PBEsol predicts that Ca2BiBr (R-3m) (uniaxial strain ε = +1% along [0001]) (remark: without LO-TO splitting) has an ω_max(Γ) of 196 cm⁻¹.
PBEsol predicts that K2AgAuTe2 (P-6m2) (remark: without LO-TO splitting) has an ω_max(Γ) of 154 cm⁻¹.
r²SCAN predicts that Ba2Br5 (Ibam) has a D_calc of 4.823 g/cm^3, an average nearest-neighbor distance ⟨d_NN⟩ of 3.224 angstrom, an a-axis length of 8.666 angstrom, a lattice constant b of 17.03 angstrom, a unit-cell edge length c of 6.290 angstrom and a mean first-shell distance ⟨R⟩ for the Br site of 3.611 angstrom.
r²SCAN+rVV10 predicts that TaRuNiCu (Pmmm) (on the lattice of TaRuPtCu) has a total magnetic moment per atom of 0.00 μB/atom.
r²SCAN+SOC gives MgZnSeTe (R3m) (remark: doubtful: it includes the strain energy of another functional's geometry) an enthalpy of formation of -0.99 eV per atom.
PBEsol predicts that Ba2MgSe2Cl2 (I4/mmm) (remark: doubtful) has an electron band mass of 0.67 m_0.
PBEsol predicts that BaMg2Cu2 (I4/mmm) (+1.5% strain along [001], no Poisson relaxation) (remark: without LO-TO splitting) has an ω_max(Γ) of 247 cm⁻¹.
r²SCAN gives Ta2NbMoP4 (P3m1) an ab-plane electron-phonon resistivity at 300 K of 29.97 uOhm cm, a c-axis resistivity due to electron-phonon scattering at 300 K of 29.50 uOhm cm, an electron-phonon coupling strength λ of 0.206 and an electron mean free path (EMFP) at 300 K of 10.36 nm.
HSE06 predicts that VWRhPt (Pmmm) (applied [100]–[001] shear of +4.5%) has a lowest q = 0 optical phonon frequency ν_opt (minus sign if imaginary) of 105.9 cm⁻¹.
HISS gives HfTi2Os3Al6 (Imm2) a computed VBM–CBM gap of 0.71 eV.
revTPSS gives Cd2Be2S3Se (Amm2) a computed VBM–CBM gap of 1.61 eV.
r²SCANh predicts that rutile magnesium fluoride (initial symmetry Pnnm) has a computed minimum direct band gap of 9.191 eV. Measurements on MgF2 (P42/mnm) find a band gap of 12.4 eV (reflectance).
HSE06 gives BeZn2Te3 (Imm2) a cell volume per atom of 26.6 Å³ per atom.
PBEsol predicts that KBa2TaO5 (Immm) has a computed VBM–CBM gap of 3.35 eV.
SOGGA predicts that BAl3P3Sb (Amm2) has an electron band mass of 0.32 m_0.
PET-OMAD-S+D3(BJ) (machine-learned potential) gives W4S3Se5 (P3m1) (+2.4% biaxial strain parallel to (0001), zero out-of-plane strain) (remark: without LO-TO splitting) an ω_max(Γ) of 405 cm⁻¹.
r²SCAN gives MgZrIrCo (F-43m) ((110) biaxial strain, ε = +1.5%) a computed VBM–CBM gap of 0.00 eV.
r²SCAN+D4 gives Na2Bi2O2SSe (P4mm) a lowest q = 0 optical phonon frequency ν_opt (minus sign if imaginary) of -34.95 cm⁻¹, a mean high-frequency relative permittivity of 7.203 and a static refractive index n(0) averaged over directions of 2.684.
SG4 predicts that CdSnSb2 (I-42d) has a cell volume per atom of 34.1 Å³ per atom.
r²SCAN gives germanium-III ((001) biaxial strain, ε = +3%) a cell volume per atom of 21.8 Å³ per atom. Experimentally, unstrained Ge (P43212) has a volume of 20.45 Å³/atom (diffraction).
PET-OMat-S (machine-learned potential) predicts that BaCaCuIn (R3m) has a bulk modulus of 19 GPa.
PBEsol predicts that MgCd3Zn2Se6 (P3m1) (+2.4% biaxial strain parallel to (11-20), zero out-of-plane strain) has a lowest q = 0 optical phonon frequency ν_opt (minus sign if imaginary) of 23.92 cm⁻¹.
PBEsol predicts that Cd3Zn4Se7 (R3) (remark: doubtful) has a mean high-frequency relative permittivity of 7.758 and a static refractive index n(0) averaged over directions of 2.785.
r²SCAN predicts that PbGe2Cl6 (C2/m) has a total (electronic + ionic) dielectric constant of 10.3.
PBEsol gives Ca3Zn3BiAs2H3 (R3) a m_h* (harmonic average over directions) of 0.383 m_0, a VRH shear modulus G of 34.25 GPa, a Hill Young's modulus E_H of 84.70 GPa, a C11 of 125.2 GPa and a C12 of 45.22 GPa.
vdW-DF-cx gives RbVTe3 (C2221) (keeping the CsVTe3 lattice) (remark: doubtful) a density of states N(E) averaged over approximately E_F ± 0.2 eV of 0.288 states/eV per atom.
r²SCAN+SOC gives LiPF6 (lithium hexafluorophosphate) (Fm-3m) an enthalpy of formation of -2.95 eV per atom. In experiments on LiPF6 (R-3), the formation enthalpy is -2296 kJ/mol (298.15 K).
HISS gives CsAcTeSe (R3m) (+1% strain along [11-20], no Poisson relaxation) a computed VBM–CBM gap of 2.97 eV.
PBEsol gives La2AgZn3 (P-6m2) a lowest q = 0 optical phonon frequency ν_opt (minus sign if imaginary) of 63.43 cm⁻¹.
LAK gives Cs2SrMnI2Br4 (I4/mmm) a total magnetic moment per atom of 0.50 μB/atom.
PBEsol predicts that NbZr2Zn3 (P4/mmm) (remark: doubtful: two programs disagree under PBEsol) has a c-axis Drude plasma frequency of 2.870 eV and a ρλ figure of merit for c-axis transport of 22.19 10⁻¹⁶ Ω m².
PBEsol predicts that B2 RhIn (remark: without LO-TO splitting) has an ω_max(Γ) of 179 cm⁻¹.